First-principles data

Crystal, Space group, Case, Method, Remark, Result, measured
hexagonal tantalum niobium tin selenide (Ta2NbSn3Se6), #189, -, N12, -, average DOS within approximately ±0.4 eV of the Fermi level 0.418 states/eV per atom; max. Γ phonon freq. (computed cell) 311.3 cm-1, -
cubic Y-Sc-Zn-In compound YScZnIn, #216, -, PBEsol, -, elastic tensor component C44 58.64 GPa; direction-averaged Drude plasma frequency 3.042 eV; directionally averaged resistivity–mean free path product 18.70 10⁻¹⁶ Ω m²; Hill-averaged Poisson ratio 0.289; isotropic aggregate V_P 4.460 km s⁻¹; isotropic aggregate V_S 2.429 km s⁻¹, -
tetragonal C1 Hf3 N2, #139, -, SevenNet-l3i5 (machine-learned potential), -, V/N 12.0 Å³ per atom, -
tetragonal Sc-Ag-Ga compound Sc2AgGa, #123, -, rev-vdW-DF2, -, formation enthalpy -0.48 eV per atom, -
orthorhombic barium strontium zinc germanide (BaSrZnGe), #38, at the lattice parameters of BaSrSnGe, r2SCAN+D3(BJ)-ATM+SOC, -, average DOS within approximately ±0.2 eV of the Fermi level 0.685 states/eV per atom; ⟨v_F⟩ 2.198 10⁵ m/s, -
orthorhombic strontium cadmium oxide (SrCd2O3), #65, -, PBEsol, -, average DOS within approximately ±0.2 eV of the Fermi level 0.138 states/eV per atom, -
tetragonal Sr-Ag-Bi compound SrAgBi, #109, 2 GPa, MACE-MPA-0 (machine-learned potential), -, frequency of the lowest Γ-point optical mode (negative values denote imaginary frequencies) 32.62 cm-1, -
InGa6As5Sb2, Imm2, +1% biaxial strain in the (001) plane, HSEsol, -, calculated E_g (direct) 0.554 eV; strain-induced change in total energy 1.676 meV/atom; average of the two in-plane principal stresses (tension taken as positive) 1.077 GPa, -
orthorhombic titanium niobium silicide (TiNbSi2), #71, at the lattice parameters of TiVSi2, r2SCAN, -, average DOS within approximately ±0.2 eV of the Fermi level 0.470 states/eV per atom; ⟨v_F⟩ 5.737 10⁵ m/s; direction-averaged Drude plasma frequency 6.112 eV; directionally averaged resistivity–mean free path product 9.393 10⁻¹⁶ Ω m², -
tetragonal Hf-Ir compound Hf2Ir, #123, -, r2SCAN, -, formation enthalpy -0.66 eV per atom, -
aluminum arsenide, -, -, r2SCAN, -, calculated band-gap energy 1.82 eV, band gap 2.16 eV
tetragonal silver manganese selenide (AgMnSe2), #122, -, BEEF-vdW, not the ground state, formation enthalpy -0.25 eV per atom, -
tetragonal Mg-Co-Ga compound MgCoGa, #107, -, LDA, -, V/N 13.7 Å³ per atom, -
orthorhombic Zr-Rh-Pd-Cu compound ZrRhPdCu, #47, -, PBEsol, -, V/N 14.8 Å³ per atom, -
rhombohedral germanium, #166, -, MACE-MPA-0 (machine-learned potential), doubtful, max. Γ phonon freq. (computed cell) 155.3 cm-1, -
InS, R-3m, +1.5% shear strain between [11-20] and [0001], HSE06+D3, without LO-TO splitting, highest optical phonon frequency at Γ 296 cm-1, "unstrained InS (Pnnm): highest zone-centre phonon 317.6 cm⁻¹ (single crystal, 300 K, Raman scattering)"